DFT results

Q: What does PBEsol give for L12 CuAu3 (biaxially strained by -1% in the (110) plane)?
A: The frequency of the lowest Γ-point optical mode (negative values denote imaginary frequencies) is 83.19 cm⁻¹.

Q: What does MACE-MPA-0 (machine-learned potential) give for rhombohedral Sn2AlCuO6 [R3, no. 146] (remark: without LO-TO splitting)?
A: The maximum zone-center phonon frequency (no LO-TO splitting) is 612 cm⁻¹.

Q: What does HSE06 give for CdScAsSe [R3m] (on the lattice of CdYAsSe)?
A: The computed energy band gap is 2.22 eV.

Task: estimate the M06-SX result for hexagonal GaAs [P63/mmc, no. 194].
Answer: average volume per atom 18.7 Å^3/atom
Experiment gives GaAs (F-43m) a volume of 22.59 Å³/atom (diffraction).

Q: What does HSE06 give for MnS [I-4m2]?
A: The average volume per atom is 22.2 Å^3/atom.
Experimentally, MnS (F-43m) has a volume of 21.95 Å³/atom (diffraction).

Q: What does r2SCAN+D3(BJ) give for CdI2-type HfS2?
A: The average volume per atom is 22.4 Å^3/atom.

Task: estimate the rVV10 result for monoclinic TiHfSe4 [P2/m, no. 10].
Answer: frequency of the lowest Γ-point optical mode (negative values denote imaginary frequencies) -82.91 cm⁻¹

Task: estimate the PET-OMat-S (machine-learned potential) result for monoclinic Mg4PbS3Se2 [C2/m, no. 12].
Answer: formation energy -1.14 eV/atom

Task: estimate the HSE06 result for hexagonal AlTa [P63/mmc, no. 194].
Answer: average volume per atom 17.1 Å^3/atom

Q: What does TPSS give for tetragonal Pb2CdMgP4 [I-4, no. 82] (remark: doubtful: it includes the strain energy of another functional's geometry)?
A: The formation energy is 0.01 eV/atom.

Q: What does r2SCAN give for MoZn4 [Im-3m]?
A: The magnetic moment is 0.42 μB per atom.

Q: What does HLE17 give for triclinic Ga2Sr2Si2PN5 [P1, no. 1]?
A: The computed energy band gap is 2.79 eV.

Task: estimate the PET-OMat-S (machine-learned potential) result for trigonal MoCaAsO6 [P312, no. 149].
Answer: C44 37.95 GPa, Poisson's ratio (Hill) 0.356, polycrystalline P-wave velocity 5.769 km s⁻¹, polycrystalline shear wave velocity 2.726 km s⁻¹ and Debye temperature ΘD from the average sound velocity 389.9 K

Q: What does optPBE-vdW give for orthorhombic InAlZnZr [Pmmm, no. 47]?
A: The computed energy band gap is 0.00 eV.

Task: estimate the HSE06 result for trigonal In6P3AsSb2 [P3m1, no. 156] (uniaxial [1-100] strain of -1.5%).
Answer: computed energy band gap 0.00 eV

Q: What does HSE06 give for cubic MoGe [P213, no. 198]?
A: The electronic density of states near the Fermi level (within about 0.2 eV) is 0.511 states/eV per atom.

Q: What does MACE-MPA-0 (machine-learned potential) give for orthorhombic MoNb3 [Cmcm, no. 63]?
A: The formation energy is -0.05 eV/atom.

Task: estimate the GW (G0W0@PBE) result for trigonal Zn2SrP2 [P-3m1, no. 164].
Answer: computed energy band gap 1.39 eV
Experiment gives it a band gap of 1.7 eV (powder, diffuse reflectance).

Task: estimate the r2SCAN result for orthorhombic WBi2O6 [Aea2, no. 41] (uniaxial [010] strain of -0.75%).
Answer: a 5.509 Å, length of lattice vector b 16.44 Å, length of lattice vector c 5.523 Å, ρ 9.268 g/cm3, mean nearest-neighbour distance 1.980 Å and distance from O to its farthest first-shell neighbor 2.766 Å
Measurements on WBi2O6 (Aea2) find a = 5.461 Å (nanostructure, powder XRD, on the paper's own axes). Measurements on unstrained WBi2O6 (Pca21) find a density of 9.5 g/cm³.

Q: What does MACE-MPA-0 (machine-learned potential) give for PbBi2SnO6 [R3] (remark: doubtful: the cell is unstable against strain in DFT)?
A: The C11 is 103.8 GPa, the C12 is 113.2 GPa, the C13 is 59.35 GPa, the C33 is 78.97 GPa and the C44 is 18.58 GPa.

Q: What does r2SCAN give for tetragonal TiHfC2 [P4/mmm, no. 123] (remark: doubtful: it includes the strain energy of another functional's geometry)?
A: The formation energy is -1.05 eV/atom.

Task: estimate the rVV10 result for triclinic PbC2N2S2 [P-1, no. 2].
Answer: formation energy -0.03 eV/atom
Experiment gives PbC2N2S2 (C2/c) a formation enthalpy of 115.06 kJ/mol.

Task: estimate the PET-OMat-S+D3(BJ) (machine-learned potential) result for rhombohedral In2ZnGeO6 [R-3, no. 148].
Answer: C44 49.76 GPa, Poisson's ratio (Hill) 0.304, polycrystalline P-wave velocity 5.697 km s⁻¹, polycrystalline shear wave velocity 3.025 km s⁻¹ and Debye temperature ΘD from the average sound velocity 448.2 K

Q: What does LDA give for NbWMo2Si8 [Pmmm]?
A: The electronic density of states near the Fermi level (within about 0.4 eV) is 0.230 states/eV per atom.